Experiment gives In0.5Ga0.5N (alloy, wurtzite, P63mc) a band gap of 1.75 eV (film, 295 K, optical absorption). Calculations on trigonal ordered In0.5Ga0.5N (space group P3m1) with GW (G0W0 from LDA) yield a computed bandgap energy of 1.01 eV.
With PBE, we obtain for a sheet of HfZrTiSe6 an E_form of -1.26 eV per atom.
With PBEsol, we obtain for orthorhombic LiPbAlP2 (space group Pmmm) (on the lattice of LiPbAlAs2) a density of states N(E) averaged over approximately EF ± 0.2 eV of 0.545 states/eV per atom.
With PET-OMat-S (machine-learned potential), we obtain for tetragonal PbSnSeTe (space group P4/mmm) (at 3 GPa) a mean atomic volume of 29.9 Å³ per atom.
Calculations on rhombohedral Hf2Zr2WC5 (space group R-3m) (-1% biaxial strain in the (0001) plane) with PBEsol yield a lattice parameter along the a axis of 3.198 Å, a unit-cell parameter c of 39.92 Å, a density ρ of 11.04 g/cm³, a nearest-neighbor distance averaged over all atoms of 2.258 Å, a min. Zr–1NN distance of 2.299 Å and a longest Zr–neighbour distance in the first coordination sphere of 2.315 Å.
Calculations on hexagonal Ti2TaAlC2 (space group P6_3/mmc) (-1.2% biaxial strain in the (0001) plane) with PET-OMat-S (machine-learned potential) yield a mean atomic volume of 12.9 Å³ per atom.
With PBE+U, we obtain for monoclinic SrCr2O5 (space group C2/m) a computed E_CBM − E_VBM over the mesh k-points only (may exceed the true Eg, taken as 0 if below 0.1 eV) of 0.18 eV.
With PBE, we obtain for monoclinic Fe3CoB4 (space group Pm) (-2% uniaxial strain along [001]) a total magnetic moment per atom of 0.41 μB per atom.
With r²SCAN, we obtain for trigonal PbSiSb2 (space group P3m1) a density of states N(E) averaged over approximately EF ± 0.2 eV of 0.226 states/eV per atom.
As measured, PbFI (P4/nmm) has a = 4.23, c = 8.77 Å. Calculations on PbFCl-type PbFI with PBEsol yield a density ρ of 7.415 g/cm³, a nearest-neighbor distance averaged over all atoms of 2.805 Å, a lattice parameter along the a axis of 4.159 Å, a unit-cell parameter c of 9.142 Å and an average distance from the I site to its 13 nearest neighbors of 3.765 Å.
Calculations on Co3Pt2Pd (space group P4/mmm) (-1.6% uniaxial strain along [110]) with PBEsol yield a mean atomic volume of 12.8 Å³ per atom.
With WC, we obtain for ZnTiRh2 (space group Fm-3m) a mean carrier speed at the Fermi energy of 4.523 10⁵ m/s.
With vdW-DF-C09, we obtain for cubic NaBaZrBiO6 (space group F-43m) (+1% biaxial strain in the (001) plane) (remark: doubtful) a CBM effective mass of 0.33 m₀.
Calculations on trigonal Mg3S2Se (space group P3m1) with PET-OMat-S (machine-learned potential) yield a mean atomic volume of 24.3 Å³ per atom.
Calculations on trigonal PtRhNiAl3 (space group P3m1) with SevenNet-0 (machine-learned potential) yield an elastic modulus C11 of 198.3 GPa, an elastic modulus C12 of 146.1 GPa, an elastic modulus C13 of 133.3 GPa, an elastic modulus C33 of 195.7 GPa and an elastic modulus C44 of 2.04 GPa.
With LDA, we obtain for rhombohedral InWO2 (space group R-3m) a density of states N(E) averaged over approximately EF ± 0.2 eV of 0.387 states/eV per atom.
Calculations on orthorhombic ordered Ta0.5Nb0.5P (space group Pmma) with PBEsol yield a frequency of the lowest Γ-point optical mode (negative values denote imaginary frequencies) of -43.04 1/cm.
With SCAN, we obtain for rhombohedral LuBi2FeO6 (space group R-3) (at 20 GPa) a computed bandgap energy of 0.00 eV.
With PBEsol, we obtain for TaNbV2O10 (space group Pm) (-1.2% biaxial strain in the (100) plane) a mean atomic volume of 12.8 Å³ per atom.
With PBEsol, we obtain for monoclinic ordered MoS0.75Se0.75Te0.5 (space group Pm) (remark: doubtful: it includes the strain energy of another functional's geometry) an E_form of -0.67 eV per atom.
Calculations on tetragonal SrSc2PbO6 (space group P4/mmm) with PBEsol yield a mean atomic volume of 13.7 Å³ per atom.
Calculations on tetragonal NbNiAl2 (space group I-4m2) (+1.5% biaxial strain in the (001) plane) with MACE-MPA-0 (machine-learned potential) (remark: without LO-TO splitting) yield an ω_max(Γ) of 329 1/cm.
Calculations on Cs2CaF4 (space group I4/mmm) with PBEsol yield a density ρ of 4.311 g/cm³, a nearest-neighbor distance averaged over all atoms of 2.434 Å, a lattice parameter along the a axis of 4.473 Å, a unit-cell parameter c of 14.71 Å and an average distance from the Ca site to its 6 nearest neighbors of 2.240 Å.
With PBE, we obtain for a free-standing 2D crystal of ordered W0.5Mo0.5S2 (+0.75% biaxial strain in its plane) an electron affinity of 4.26 eV.